Formula & Symmetry & System & Method & Remark & Volume [Å³ per atom] & expt. \\
\hline
Co2GaV & P4/mmm & ordered P4/mmm structure with 33% unlike-atom pairs & DFT (PBEsol) & - & 11.6 & Co2GaV (Fm-3m): volume 12.08 Å³/atom (diffraction) \\
argyrodite ClLi6O5P & - & - & LAK & - & 10.7 & - \\
Sn2GePb & P-6m2 & -0.8% biaxial strain in the (10-10) plane & SevenNet-0 (machine-learned potential) & - & 35.1 & - \\
In3PAsSb & P3m1 & - & DFT (PBEsol) & - & 29.3 & - \\
AgAlTe2 & I-42d & at 1.5 GPa & DFT-LDA & - & 28.4 & AgAlTe2 (I-42d) at ambient pressure: volume 29.31 Å³/atom (diffraction) \\
ordered Ta0.5Nb0.5Mo & Pmmm & under biaxial strain of -3% in the (010) plane & DFT (PBEsol) & - & 15.8 & - \\
NiTa2Se6 & C2/m & at 2 GPa & r2SCAN+rVV10 & - & 20.8 & - \\
ordered Mg0.8Zn0.2S & R3m & uniaxial [11-20] strain of -0.75% & SevenNet-l3i5 (machine-learned potential) & - & 22.5 & - \\
Ge2PdPt & Pmn2_1 & - & PET-OMat-S (machine-learned potential) & - & 16.8 & - \\
CuRu4 & Immm & under biaxial strain of -1.2% in the (001) plane & DFT (PBEsol) & - & 12.9 & - \\
Mg4CuGa & I422 & +1.6% biaxial strain in the (110) plane & PET-OMAD-S (machine-learned potential) & - & 19.1 & - \\
Cl5STl2V & I4mm & under biaxial strain of +3% in the (001) plane & hybrid DFT (HSE06) & - & 27.3 & - \\
S2Tl2Zn & Ibam & - & DFT (PBEsol) & - & 24.9 & - \\
CsAlTe2 & Immm & at 2 GPa & hybrid DFT (HSE06) & - & 37.3 & - \\
NiCO3 & R-3c & -1% uniaxial strain along [1-100] & MACE-MPA-0 (machine-learned potential) & not the ground state & 9.1 & unstrained NiCO3 (R-3c): volume 9.05 Å³/atom (diffraction) \\
silicon mononitride & Pnnm & - & DFT (PBEsol) & - & 12.6 & - \\
CaF6NaSc & P3 & - & PET-MAD-S 1.6 (machine-learned potential) & - & 11.1 & - \\
Ca3Al2O6 & I4/mmm & - & DFT (PBEsol) & - & 11.4 & Ca3Al2O6 (Pm-3m): volume 13.43 Å³/atom (diffraction) \\
Cd3Hg5S7Se & P3m1 & - & DFT-LDA & - & 24.4 & - \\
C8H6Br4 & P-1 & - & DFT-LDA & - & 13.1 & volume 14.70 Å³/atom (100 K, diffraction) \\
C4H4GaI3N2 & P-1 & at 2 GPa & rVV10 & - & 17.0 & C4H4GaI3N2 (P-1) at ambient pressure: volume 19.56 Å³/atom (123 K, diffraction) \\
Gd3O3Sb & C2/m & pressurized to 5 GPa & DFT (PBEsol) & not the ground state & 17.9 & Gd3O3Sb (C2/m) at ambient pressure: volume 19.30 Å³/atom (293 K, diffraction) \\
CuIn2Ni2Pd & P-6m2 & - & DFT (PBEsol) & - & 14.7 & - \\
Nb2MoSiGe5 & C2 & - & PET-MAD-S 1.6 (machine-learned potential) & - & 15.5 & - \\